Relaxed structures from a DFT study of Ni on Si's site in ZrSiO4 (I41/amd)

They can include metastable forms and reference structures, such as a clean host or a free molecule. Learned potentials proposed many of the starting structures, and made any amorphous part.

A periodic cell (NiO168Si41Zr42, charge -3, atomic moments summing to 1 μB), relaxed in r2SCAN:
252
Lattice="-13.2452 0 5.988 -6.6226 -13.2452 0 3.3113 3.3113 14.9701" pbc="T T T"
O -4.513 -8.273 0.314
Si -3.31 -4.966 0.751
O -6.446 -12.904 0.937
O -6.835 -10.261 0.924
O -9.927 -12.812 1.833
O -3.309 -6.186 1.822
O -3.312 -3.745 1.82
Ni -6.599 -11.556 2.247
Si -6.623 -4.966 2.238
Zr -3.288 -1.635 2.244
O -7.861 -8.266 2.69
O -5.402 -8.284 2.659
O -5.395 -1.653 2.669
O -1.221 -1.648 2.66
O -12.047 -11.58 3.335
O -7.84 -4.957 3.317
O -5.402 -4.961 3.313
O -7.944 -11.41 3.558
Si -6.62 -8.283 3.729
Zr -9.933 -4.969 3.739
Zr -3.31 -4.967 3.735
Si -6.612 -1.655 3.743
Zr -9.855 -11.58 3.806
O -9.914 -2.879 4.15
O -9.989 -9.467 4.181
O -9.937 -7.036 4.186
O -3.315 -7.043 4.18
O -3.307 -2.891 4.177
O -3.314 -0.458 4.18
O -13.247 -9.488 4.82
O -13.239 -7.053 4.818
O -6.618 -7.043 4.796
O -6.611 -2.878 4.81
O -6.621 -0.44 4.819
O -6.571 -9.452 4.852
O -0.057 -0.483 4.854
Zr -13.241 -11.587 5.236
Zr -6.629 -11.59 5.167
Zr -6.621 -4.973 5.232
Si -9.918 -1.667 5.233
Si -3.313 -1.669 5.247
Si -9.946 -8.261 5.25
Zr -13.242 -4.955 5.256
O -17.733 -11.536 5.633
O -15.323 -11.583 5.683
O -11.19 -11.586 5.716
O -11.145 -4.964 5.665
O -8.709 -4.958 5.668
O -4.531 -4.968 5.666
O -2.087 -4.967 5.668
O -8.735 -11.633 5.799
O -15.327 -8.278 6.306
O -11.158 -8.26 6.334
O -8.723 -8.275 6.32
O -4.514 -8.258 6.341
O -11.124 -1.71 6.301
O -8.693 -1.665 6.297
O -4.536 -1.666 6.319
O -2.108 -1.678 6.336
Zr -13.251 -8.284 6.744
Zr -6.618 -8.293 6.726
Si -9.929 -4.96 6.74
Si -3.31 -4.967 6.733
Zr -6.625 -1.652 6.74
Zr -13.235 -1.569 6.679
Si -16.56 -11.585 6.752
Si -9.979 -11.598 6.79
O -13.237 -3.767 7.149
O -13.25 -10.367 7.177
O -6.644 -10.347 7.182
O -13.245 -6.204 7.172
O -6.629 -6.189 7.154
O -6.622 -3.75 7.159
O -6.623 0.43 7.175
O 0.001 0.416 7.183
O -16.566 -10.367 7.823
O -9.933 -6.184 7.809
O -3.303 -6.183 7.809
O -3.318 -3.75 7.808
O -9.921 -3.75 7.819
O -9.923 0.418 7.791
O -9.978 -10.367 7.855
O -3.376 0.429 7.865
Si -13.255 -11.592 8.246
Si -6.631 -11.588 8.216
Zr -16.577 -8.296 8.237
Zr -9.935 -8.279 8.243
Si -13.243 -4.966 8.226
Si -6.626 -4.972 8.226
Zr -3.316 -1.653 8.242
Zr -9.951 -1.636 8.234
Zr -3.31 -8.275 8.256
O -14.47 -8.276 8.664
O -12.027 -8.277 8.675
O -7.849 -8.269 8.665
O -5.401 -8.27 8.668
O -12.005 -1.663 8.68
O -7.842 -1.67 8.652
O -5.405 -1.662 8.666
O -1.224 -1.662 8.664
O -14.454 -11.598 9.328
O -12.027 -11.586 9.318
O -14.462 -4.973 9.304
O -12.025 -4.979 9.306
O -7.841 -4.973 9.304
O -5.404 -4.973 9.291
O -1.226 1.649 9.305
O 1.217 1.664 9.289
O -18.547 -11.8 9.555
Si -13.253 -8.276 9.736
Si -6.626 -8.276 9.731
Zr -9.935 -4.964 9.728
Zr -3.308 -4.961 9.713
Si -6.631 -1.66 9.729
Si 0.001 -1.657 9.725
Si -13.247 -1.649 9.717
Zr -16.638 -11.6 9.795
Zr -3.321 1.657 9.75
O -3.315 -2.864 10.145
O -16.557 -9.477 10.171
O -9.928 -9.494 10.176
O -9.933 -7.056 10.161
O -3.303 -7.051 10.16
O -9.928 -2.9 10.175
O -9.873 -0.466 10.169
O -3.309 -0.433 10.173
O -13.244 -9.491 10.814
O -6.631 -9.5 10.796
O -13.25 -7.056 10.807
O -6.63 -7.054 10.8
O -13.247 -2.891 10.782
O -6.631 -2.88 10.798
O -6.622 -0.447 10.809
O -0.004 -0.438 10.796
Zr -13.262 -11.59 11.217
Si -16.555 -8.265 11.239
Si -9.929 -8.271 11.239
Si -3.311 -8.27 11.248
Zr -13.245 -4.958 11.22
Zr -6.62 -4.971 11.222
Si -9.922 -1.672 11.236
Si -3.31 -1.657 11.234
Zr -0.005 1.655 11.207
O -4.529 -4.92 11.609
O -2.081 -4.897 11.594
O -15.304 -11.589 11.704
O -11.154 -4.975 11.654
O -8.715 -4.975 11.654
O -4.536 1.656 11.66
O -2.097 1.65 11.657
O -17.763 -11.54 11.788
O -15.33 -8.268 12.309
O -11.153 -8.27 12.305
O -8.713 -8.27 12.311
O -4.553 -8.258 12.28
O -11.145 -1.656 12.305
O -8.709 -1.674 12.318
O -4.534 -1.656 12.297
O -2.085 -1.656 12.296
Zr -13.244 -8.278 12.73
Zr -6.607 -8.285 12.738
Si -9.935 -4.971 12.725
Si -3.298 -4.923 12.672
Zr -6.62 -1.655 12.726
Zr 0.003 -1.655 12.722
Zr -13.251 -1.639 12.71
Si -3.315 1.653 12.73
Si -9.895 1.669 12.775
O -6.642 -10.386 13.123
O -13.233 -6.186 13.147
O -6.623 -6.178 13.146
O -13.235 -3.745 13.14
O -6.641 -3.743 13.131
O -0.005 0.43 13.142
O -13.229 -10.365 13.158
O -6.61 0.432 13.156
O -3.262 -6.166 13.663
O -3.31 -3.711 13.747
O -16.49 -10.359 13.85
O -9.937 -10.368 13.796
O -9.939 -6.19 13.797
O -9.939 -3.751 13.794
O -9.889 0.436 13.835
O -3.314 0.433 13.799
Zr -9.925 -8.278 14.233
Si -13.235 -4.962 14.212
Si -6.639 -4.955 14.215
Zr -9.934 -1.658 14.227
Zr -3.31 -1.666 14.236
Si -6.609 1.656 14.222
Si -0.008 1.654 14.212
Zr -3.312 -8.276 14.295
O -12.023 -8.276 14.649
O -5.451 -8.334 14.609
O -12.022 -1.661 14.648
O -5.408 -1.656 14.643
O -1.215 -1.646 14.645
O -14.46 -8.27 14.651
O -7.859 -8.281 14.669
O -7.841 -1.667 14.652
O -14.459 -4.962 15.272
O -12.021 -4.962 15.29
O -7.865 -4.962 15.277
O -5.434 -4.903 15.282
O -7.824 1.654 15.297
O -5.39 1.656 15.295
O -1.231 1.66 15.281
O 1.201 1.653 15.281
Si -13.242 -8.277 15.723
Si -6.617 -8.281 15.735
Zr -9.928 -4.972 15.723
Zr -3.324 -5.041 15.656
Si -6.621 -1.663 15.722
Zr -9.93 1.653 15.721
Zr -3.302 1.661 15.725
O -9.942 -9.494 16.15
O -9.949 -7.058 16.149
O -9.935 -2.883 16.142
O -3.318 -2.852 16.127
O -9.932 -0.453 16.142
O -16.563 -9.494 16.162
O -3.312 -0.417 16.153
O -13.241 -9.501 16.786
O -13.243 -7.049 16.782
O -6.631 -7.038 16.771
O -13.237 -2.875 16.785
O -6.629 -2.873 16.8
O -6.614 -0.436 16.783
Si -9.937 -8.275 17.231
Zr -13.239 -4.964 17.207
Zr -6.604 -4.985 17.218
Si -9.933 -1.666 17.219
Zr -6.618 1.657 17.211
O -11.148 -4.959 17.642
O -8.715 -4.955 17.636
O -11.164 1.591 17.59
O -8.713 1.609 17.604
O -4.523 1.661 17.643
O -15.316 -8.28 18.27
O -11.173 -8.277 18.286
O -11.158 -1.67 18.283
O -8.71 -1.665 18.285
Zr -13.259 -8.272 18.73
Si -9.927 -4.96 18.716
Si -9.946 1.614 18.666
O -13.228 -6.167 19.114
O -13.24 -3.74 19.133
O -6.622 2.867 19.133
O -9.935 0.401 19.738
O -9.978 2.86 19.654
Si -13.236 -4.963 20.204
O -12.028 -1.663 20.632

A periodic cell (NiO168Si41Zr42, charge -1, atomic moments summing to 2.8 μB), relaxed in r2SCAN:
252
Lattice="-13.2452 0 5.988 -6.6226 -13.2452 0 3.3113 3.3113 14.9701" pbc="T T T"
O -4.523 -8.26 0.315
Si -3.31 -4.967 0.748
O -6.624 -12.877 1
O -6.625 -10.304 0.999
O -9.922 -12.811 1.824
O -3.31 -6.187 1.821
O -3.312 -3.746 1.82
Ni -6.627 -11.591 2.245
Si -6.622 -4.965 2.242
Zr -3.301 -1.647 2.245
O -7.843 -8.29 2.667
O -5.401 -8.289 2.667
O -5.399 -1.655 2.669
O -1.221 -1.645 2.667
O -12.037 -11.59 3.324
O -7.841 -4.963 3.316
O -5.402 -4.962 3.316
O -7.911 -11.589 3.492
Si -6.622 -8.284 3.737
Zr -9.932 -4.969 3.74
Zr -3.311 -4.966 3.739
Si -6.617 -1.656 3.743
Zr -9.923 -11.59 3.782
O -9.952 -9.489 4.177
O -9.93 -7.054 4.172
O -3.315 -7.052 4.171
O -9.924 -2.879 4.161
O -3.308 -2.881 4.17
O -3.33 -0.445 4.176
O -13.246 -9.499 4.817
O -6.622 -9.478 4.837
O -13.242 -7.061 4.814
O -6.623 -7.052 4.803
O -6.618 -2.876 4.813
O 0 -0.456 4.837
O -6.622 -0.438 4.817
Zr -13.251 -11.591 5.241
Zr -6.624 -11.589 5.244
Si -9.937 -8.272 5.246
Zr -13.244 -4.972 5.244
Zr -6.622 -4.97 5.235
Si -9.928 -1.66 5.234
Si -3.315 -1.662 5.244
O -17.759 -11.589 5.642
O -15.333 -11.589 5.676
O -11.173 -11.589 5.687
O -8.729 -11.588 5.733
O -11.151 -4.967 5.664
O -8.713 -4.964 5.665
O -4.532 -4.966 5.664
O -2.09 -4.966 5.665
O -15.332 -8.281 6.309
O -11.156 -8.27 6.32
O -8.72 -8.274 6.321
O -4.526 -8.274 6.32
O -11.145 -1.675 6.303
O -8.71 -1.654 6.308
O -4.533 -1.664 6.318
O -2.097 -1.659 6.319
Si -16.565 -11.589 6.742
Zr -13.247 -8.283 6.74
Zr -6.623 -8.283 6.732
Si -9.933 -4.963 6.737
Si -3.311 -4.966 6.733
Zr -6.624 -1.656 6.739
Zr -13.245 -1.644 6.699
Si -9.96 -11.587 6.767
O -13.246 -10.37 7.168
O -6.627 -10.361 7.177
O -13.245 -6.196 7.164
O -6.627 -6.188 7.156
O -13.245 -3.76 7.157
O -6.627 -3.748 7.159
O -6.624 0.433 7.168
O -0.003 0.428 7.177
O -16.57 -10.368 7.812
O -9.964 -10.366 7.837
O -9.935 -6.183 7.811
O -3.31 -6.185 7.806
O -9.932 -3.745 7.811
O -3.313 -3.747 7.807
O -9.947 0.435 7.812
O -3.341 0.436 7.835
Si -13.248 -11.591 8.24
Zr -16.566 -8.286 8.234
Zr -9.935 -8.275 8.242
Zr -3.311 -8.278 8.239
Si -13.246 -4.971 8.231
Si -6.627 -4.969 8.228
Zr -3.313 -1.653 8.238
Zr -9.943 -1.646 8.234
Si -0.002 1.656 8.234
O -14.467 -8.278 8.66
O -12.026 -8.277 8.665
O -7.845 -8.274 8.662
O -5.403 -8.275 8.66
O -7.845 -1.658 8.657
O -5.406 -1.657 8.662
O -1.221 -1.659 8.659
O -12.024 -1.644 8.655
O -14.459 -11.59 9.314
O -12.026 -11.59 9.313
O -14.465 -4.973 9.305
O -12.026 -4.973 9.305
O -7.844 -4.968 9.303
O -5.406 -4.968 9.296
O -1.222 1.655 9.31
O 1.221 1.656 9.302
O -18.585 -11.59 9.478
Si -13.249 -8.277 9.733
Si -6.623 -8.278 9.73
Zr -9.936 -4.964 9.73
Zr -3.311 -4.963 9.717
Si -6.628 -1.655 9.73
Si 0 -1.656 9.728
Si -13.245 -1.65 9.725
Zr -3.314 1.659 9.743
Zr -16.573 -11.589 9.769
O -3.312 -2.869 10.148
O -16.539 -9.489 10.165
O -9.931 -9.494 10.167
O -9.933 -7.055 10.159
O -3.311 -7.054 10.151
O -9.937 -2.881 10.16
O -9.916 -0.444 10.164
O -3.31 -0.433 10.162
O -13.245 -9.495 10.808
O -6.625 -9.498 10.801
O -13.248 -7.058 10.805
O -6.626 -7.057 10.8
O -13.245 -2.882 10.791
O -6.629 -2.876 10.8
O -6.624 -0.438 10.805
O -0.001 -0.437 10.8
Si -16.554 -8.271 11.232
Si -9.932 -8.273 11.234
Si -3.312 -8.275 11.226
Zr -13.245 -4.964 11.225
Zr -6.624 -4.967 11.221
Si -9.931 -1.661 11.232
Si -3.31 -1.655 11.228
Zr -6.623 1.656 11.225
Zr 0.001 1.655 11.221
O -4.533 -4.936 11.624
O -2.089 -4.936 11.624
O 2.091 1.624 11.63
O -17.764 -11.591 11.72
O -15.319 -11.59 11.674
O -11.154 -4.969 11.653
O -8.716 -4.967 11.651
O -4.53 1.658 11.657
O -2.091 1.656 11.656
O -15.334 -8.269 12.306
O -11.153 -8.273 12.303
O -8.713 -8.273 12.306
O -4.541 -8.274 12.283
O -11.147 -1.66 12.308
O -8.711 -1.663 12.305
O -4.532 -1.655 12.297
O -2.089 -1.656 12.297
Zr -13.244 -8.277 12.727
Zr -6.618 -8.278 12.73
Si -9.934 -4.969 12.724
Si -3.311 -4.942 12.694
Zr -13.245 -1.65 12.719
Zr -6.621 -1.656 12.724
Zr 0.001 -1.656 12.72
Si -3.31 1.657 12.728
Si -9.91 1.655 12.751
O -6.625 -10.375 13.141
O -13.239 -6.186 13.147
O -6.626 -6.181 13.141
O -13.241 -3.746 13.144
O -6.629 -3.746 13.143
O -0.006 0.433 13.143
O -13.235 -10.368 13.153
O -6.613 0.435 13.152
O -3.312 -6.172 13.728
O -16.526 -10.368 13.819
O -9.933 -10.367 13.797
O -9.934 -6.188 13.796
O -9.932 -3.751 13.797
O -3.311 -3.729 13.774
O -9.902 0.432 13.82
O -3.31 0.437 13.797
Zr -9.931 -8.278 14.226
Zr -3.313 -8.278 14.216
Si -13.241 -4.965 14.216
Si -6.628 -4.965 14.217
Zr -9.932 -1.66 14.226
Zr -3.309 -1.654 14.225
Si -6.614 1.656 14.221
Si -0.004 1.653 14.216
O -14.463 -8.275 14.647
O -12.025 -8.277 14.647
O -5.424 -8.279 14.624
O -12.024 -1.659 14.647
O -7.839 -1.664 14.648
O -5.402 -1.657 14.644
O -1.217 -1.652 14.644
O -7.85 -8.278 14.659
O -14.462 -4.965 15.283
O -12.023 -4.965 15.291
O -7.847 -4.972 15.29
O -5.411 -4.949 15.285
O 1.213 1.637 15.284
O -7.831 1.655 15.294
O -5.394 1.655 15.294
O -1.223 1.66 15.289
Si -13.244 -8.278 15.72
Si -6.617 -8.279 15.725
Zr -9.931 -4.972 15.719
Zr -3.311 -4.981 15.68
Si -6.619 -1.661 15.719
Zr -9.929 1.651 15.719
Zr -3.306 1.659 15.721
O -16.557 -9.498 16.146
O -9.94 -9.497 16.147
O -9.941 -7.059 16.146
O -9.932 -2.883 16.143
O -3.31 -2.864 16.137
O -9.932 -0.448 16.143
O -3.31 -0.427 16.145
O -13.243 -9.5 16.788
O -13.244 -7.056 16.787
O -6.612 -7.057 16.794
O -13.242 -2.876 16.787
O -6.621 -2.879 16.793
O -6.617 -0.439 16.787
Si -9.939 -8.278 17.222
Zr -13.243 -4.967 17.209
Zr -6.612 -4.978 17.216
Si -9.932 -1.664 17.216
Zr -6.617 1.654 17.21
O -11.15 -4.968 17.639
O -8.712 -4.968 17.639
O -8.71 1.623 17.617
O -4.526 1.656 17.641
O -15.33 -8.274 18.272
O -11.164 -8.278 18.289
O -11.154 -1.666 18.285
O -8.712 -1.666 18.286
Zr -13.253 -8.279 18.718
Si -9.93 -4.97 18.712
Si -9.932 1.629 18.686
O -13.243 -6.181 19.129
O -13.237 -3.745 19.13
O -6.62 2.869 19.129
O -9.933 2.861 19.717
O -9.933 0.415 19.765
Si -13.239 -4.964 20.205
O -12.026 -1.66 20.632

A periodic cell (NiO168Si41Zr42, charge +1, atomic moments summing to 1 μB), relaxed in r2SCAN:
252
Lattice="-13.2452 0 5.988 -6.6226 -13.2452 0 3.3113 3.3113 14.9701" pbc="T T T"
O -4.537 -8.274 0.323
Si -3.31 -4.966 0.747
O -6.628 -12.796 1.039
O -6.62 -10.382 1.038
O -9.911 -12.801 1.83
O -3.318 -6.187 1.82
O -3.304 -3.747 1.821
Ni -6.626 -11.59 2.245
Zr -3.313 -1.659 2.247
Si -6.622 -4.942 2.252
O -7.835 -8.303 2.66
O -5.412 -8.301 2.661
O -5.4 -1.646 2.674
O -1.211 -1.631 2.663
O -12.05 -11.589 3.315
O -7.842 -4.958 3.319
O -5.401 -4.956 3.319
O -7.832 -11.595 3.452
O -5.419 -11.586 3.452
Zr -10.01 -11.589 3.746
Si -6.624 -8.291 3.747
Zr -9.934 -4.967 3.744
Zr -3.311 -4.965 3.744
Si -6.622 -1.653 3.745
O -9.937 -9.504 4.168
O -9.928 -7.065 4.162
O -3.32 -7.063 4.161
O -9.932 -2.876 4.17
O -3.303 -2.868 4.163
O -3.314 -0.429 4.169
O -13.252 -9.51 4.814
O -6.625 -9.503 4.83
O -13.248 -7.074 4.814
O -6.624 -7.061 4.807
O -6.623 -2.873 4.816
O -6.627 -0.433 4.817
O 0.002 -0.431 4.832
Zr -13.272 -11.595 5.25
Si -9.934 -8.281 5.24
Zr -13.245 -4.996 5.231
Zr -6.624 -4.965 5.239
Si -9.935 -1.655 5.239
Si -3.309 -1.652 5.241
Zr -6.623 -11.59 5.325
O -17.791 -11.591 5.648
O -15.353 -11.591 5.675
O -11.172 -11.589 5.665
O -8.73 -11.587 5.666
O -11.157 -4.974 5.664
O -8.716 -4.969 5.663
O -4.531 -4.962 5.66
O -2.092 -4.963 5.659
O -15.344 -8.29 6.316
O -11.156 -8.281 6.309
O -8.715 -8.28 6.312
O -4.533 -8.281 6.309
O -11.158 -1.66 6.311
O -4.531 -1.655 6.31
O -2.089 -1.651 6.313
O -8.719 -1.647 6.317
Si -16.583 -11.591 6.734
Si -9.951 -11.588 6.739
Zr -13.246 -8.289 6.736
Zr -6.625 -8.268 6.741
Si -9.936 -4.97 6.736
Si -3.311 -4.963 6.733
Zr -13.242 -1.733 6.736
Zr -6.621 -1.66 6.737
O -13.245 -10.376 7.163
O -6.62 -10.37 7.185
O -13.248 -6.203 7.16
O -6.622 -6.184 7.157
O -13.245 -3.772 7.166
O -6.625 -3.747 7.16
O -6.622 0.432 7.163
O 0.004 0.437 7.186
O -16.589 -10.378 7.818
O -9.939 -10.369 7.809
O -9.934 -6.187 7.809
O -3.312 -6.183 7.802
O -9.941 -3.747 7.807
O -3.311 -3.744 7.807
O -9.967 0.443 7.819
O -3.315 0.437 7.809
Si -13.225 -11.594 8.232
Zr -16.554 -8.274 8.233
Zr -9.936 -8.276 8.234
Zr -3.311 -8.275 8.221
Si -13.245 -4.994 8.24
Si -6.624 -4.966 8.233
Zr -9.929 -1.662 8.234
Zr -3.31 -1.654 8.234
Si 0.006 1.656 8.261
O -12.033 -1.632 8.65
O -14.467 -8.289 8.659
O -12.028 -8.284 8.656
O -7.843 -8.276 8.657
O -5.404 -8.275 8.655
O -7.843 -1.651 8.66
O -5.404 -1.655 8.656
O -1.217 -1.656 8.659
O -14.447 -11.592 9.305
O -12.014 -11.591 9.308
O -14.467 -4.979 9.306
O -12.025 -4.978 9.307
O -7.844 -4.966 9.304
O -5.404 -4.966 9.305
O -1.217 1.656 9.32
O 1.23 1.656 9.32
Zr -16.484 -11.591 9.735
Zr -9.925 -11.587 9.734
Si -13.245 -8.283 9.731
Si -6.623 -8.277 9.73
Zr -9.933 -4.968 9.731
Zr -3.312 -4.96 9.723
Si -6.621 -1.653 9.732
Si 0.002 -1.656 9.733
Si -13.244 -1.643 9.737
O -3.314 -7.053 10.138
O -16.554 -9.504 10.154
O -9.931 -9.496 10.155
O -9.935 -7.057 10.155
O -9.941 -2.87 10.151
O -3.311 -2.87 10.154
O -9.931 -0.432 10.156
O -3.307 -0.431 10.153
O -13.243 -9.503 10.804
O -6.623 -9.497 10.803
O -13.246 -7.062 10.802
O -6.626 -7.057 10.802
O -13.244 -2.873 10.796
O -6.622 -2.872 10.804
O -6.619 -0.432 10.803
O 0.004 -0.436 10.806
Si -16.558 -8.28 11.225
Si -9.936 -8.276 11.227
Si -3.317 -8.277 11.196
Zr -13.244 -4.97 11.227
Zr -6.624 -4.964 11.225
Si -9.934 -1.655 11.229
Si -3.309 -1.65 11.226
Zr -6.597 1.655 11.239
Zr 0.007 1.655 11.238
O -8.714 -4.964 11.649
O -4.532 -4.956 11.649
O -2.092 -4.957 11.65
O -17.759 -11.592 11.654
O -15.318 -11.593 11.651
O -11.153 -4.965 11.651
O 2.098 1.646 11.657
O -4.518 1.663 11.656
O -2.082 1.663 11.657
O -15.338 -8.278 12.294
O -11.154 -8.277 12.3
O -8.717 -8.275 12.302
O -4.535 -8.278 12.274
O -11.153 -1.654 12.302
O -8.712 -1.656 12.299
O -4.528 -1.645 12.3
O -2.09 -1.647 12.3
Zr -13.245 -8.278 12.723
Zr -6.636 -8.276 12.719
Si -9.933 -4.965 12.722
Si -3.312 -4.947 12.719
Zr -13.243 -1.666 12.731
Zr -6.621 -1.656 12.725
Zr 0.001 -1.657 12.725
Si -9.914 1.653 12.726
Si -3.3 1.668 12.728
O -13.246 -6.186 13.146
O -6.621 -6.187 13.148
O -13.246 -3.749 13.146
O -6.621 -3.746 13.15
O -13.237 -10.37 13.151
O -6.615 -10.368 13.153
O -6.612 0.437 13.151
O 0.004 0.436 13.154
O -16.546 -10.371 13.793
O -9.927 -10.36 13.801
O -9.931 -6.184 13.796
O -3.313 -6.169 13.792
O -9.931 -3.747 13.796
O -3.311 -3.728 13.797
O -9.922 0.434 13.798
O -3.303 0.449 13.799
Zr -3.318 -8.277 14.135
Zr -9.938 -8.272 14.221
Si -13.246 -4.969 14.22
Si -6.621 -4.967 14.22
Zr -9.93 -1.66 14.222
Zr -3.309 -1.628 14.213
Si -6.615 1.656 14.224
Si 0.006 1.657 14.224
O -14.466 -8.278 14.64
O -12.027 -8.276 14.645
O -5.4 -8.276 14.631
O -12.023 -1.659 14.648
O -7.837 -1.656 14.645
O -5.397 -1.652 14.648
O -1.22 -1.651 14.647
O -7.841 -8.276 14.653
O -14.465 -4.966 15.292
O -12.026 -4.966 15.292
O -7.837 -4.974 15.298
O -5.398 -4.964 15.292
O -7.835 1.654 15.295
O -5.396 1.657 15.297
O -1.211 1.666 15.301
O 1.228 1.652 15.296
Si -13.249 -8.278 15.715
Si -6.612 -8.277 15.714
Zr -9.936 -4.965 15.715
Zr -3.312 -4.89 15.715
Si -6.618 -1.654 15.718
Zr -9.924 1.65 15.719
Zr -3.309 1.667 15.721
O -16.558 -9.502 16.127
O -9.943 -9.494 16.144
O -9.944 -7.055 16.143
O -9.93 -2.88 16.142
O -3.31 -2.852 16.147
O -9.931 -0.441 16.144
O -3.308 -0.421 16.144
O -13.248 -9.498 16.789
O -13.25 -7.059 16.789
O -6.599 -7.066 16.8
O -13.245 -2.875 16.794
O -6.614 -2.876 16.79
O -6.622 -0.437 16.794
Si -9.959 -8.274 17.21
Zr -13.245 -4.966 17.213
Zr -6.628 -4.962 17.215
Si -9.932 -1.662 17.214
Zr -6.616 1.654 17.216
O -11.155 -4.973 17.637
O -8.714 -4.979 17.641
O -8.709 1.646 17.641
O -4.528 1.659 17.642
O -15.344 -8.278 18.261
O -11.168 -8.278 18.291
O -11.151 -1.664 18.288
O -8.713 -1.667 18.288
Zr -13.25 -8.279 18.705
Si -9.937 -4.981 18.709
Si -9.928 1.636 18.713
O -13.252 -6.189 19.136
O -13.245 -3.748 19.138
O -6.627 2.877 19.137
O -9.929 0.416 19.788
O -9.931 2.859 19.784
Si -13.249 -4.969 20.208
O -12.023 -1.66 20.635

A periodic cell (NiO64Si15Zr16, charge +2), relaxed in HSE06:
96
Lattice="6.6226 -6.6226 5.988 6.6226 6.6226 5.988 -6.6226 -6.6226 5.988" pbc="T T T"
O -1.216 -1.643 2.654
O 1.199 -1.636 2.651
Si -0.008 -1.645 3.745
Zr 3.414 1.655 3.724
O 3.304 -2.868 4.154
O 3.307 -0.43 4.159
O -0.006 -2.863 4.816
O -0.004 -0.416 4.813
Zr -0.007 -4.967 5.236
Si 3.307 -1.653 5.235
O 2.094 1.656 5.625
O -4.557 -4.971 5.657
O -2.111 -4.968 5.656
O 2.098 -4.965 5.655
O 4.545 -4.963 5.661
O 4.534 1.656 5.654
O 2.092 -1.657 6.317
O 4.529 -1.652 6.311
Si -3.329 -4.966 6.725
Si 3.315 -4.968 6.726
Zr -0.006 -1.669 6.732
Zr 6.614 -1.546 6.747
Si 3.308 1.656 6.724
Zr 6.616 4.858 6.747
O -0.006 -6.183 7.146
O 6.589 -6.176 7.098
O 6.656 -3.756 7.099
O -0.007 -3.75 7.146
O 6.615 0.46 7.157
O 6.615 2.853 7.157
O -3.339 -6.173 7.82
O 3.314 -6.176 7.816
O -3.332 -3.758 7.816
O 3.325 -3.761 7.82
O 3.3 0.442 7.8
O 3.299 2.869 7.801
Zr -3.313 -8.284 8.23
Zr 3.298 -8.284 8.229
Si -0.007 -4.967 8.205
Ni 6.616 -4.966 8.23
Zr 3.298 -1.65 8.229
Si 6.615 1.656 8.254
O 5.41 -1.677 8.638
O 7.825 -1.666 8.643
O -1.221 -8.282 8.659
O 1.206 -8.284 8.658
O -1.22 -1.65 8.658
O 1.207 -1.652 8.66
O -1.204 -4.967 9.302
O 1.189 -4.966 9.303
O 5.399 1.656 9.313
O 7.832 1.656 9.313
O 5.405 -5.004 9.359
O 7.825 -4.938 9.363
Si -0.007 -8.274 9.735
Zr 3.194 -4.966 9.712
Si -0.007 -1.659 9.735
Si 6.616 -1.667 9.733
Zr 3.318 1.655 9.727
Zr 9.914 1.657 9.728
O 3.304 -9.492 10.144
O 3.299 -7.054 10.147
O 3.301 -2.881 10.148
O 9.932 -2.88 10.147
O 3.306 -0.444 10.142
O 9.929 -0.441 10.144
O -0.008 -9.488 10.834
O -0.007 -7.048 10.805
O -0.008 -2.886 10.805
O 6.611 -2.895 10.8
O -0.008 -0.445 10.834
O 6.613 -0.449 10.804
Zr -0.007 -11.589 11.121
Si 3.302 -8.275 11.224
Zr -0.008 -4.967 11.223
Si 3.301 -1.658 11.224
Si 9.93 -1.658 11.223
Zr 6.615 -4.967 11.326
O 2.074 -4.967 11.642
O 4.514 -4.967 11.613
O 2.079 -8.273 12.3
O 4.518 -8.277 12.303
O 2.079 -1.659 12.3
O 4.516 -1.655 12.305
O 8.712 -1.657 12.302
O 11.151 -1.661 12.301
Si 3.3 -4.967 12.712
Zr 6.615 -1.642 12.72
O 6.617 -6.181 13.148
O 6.614 -3.752 13.147
O 3.309 -6.18 13.789
O 3.307 -3.753 13.788
Zr 3.31 -8.273 14.218
Si 6.615 -4.966 14.218
O 5.401 -4.965 15.288
O 7.83 -4.967 15.288
